chalcopyrite BeSiAs2(110) surface (No. 122) by DFT (r2SCAN) => adsorption energy of whole H2 in r2SCAN -0.06 eV
BaAl2Si2 (P-3m1) by DFT (r2SCAN) => volume 24.2 Å³ per atom [experimental value: BaAl2Si2 (Pnma): volume 23.16 Å³/atom (298 K, diffraction)]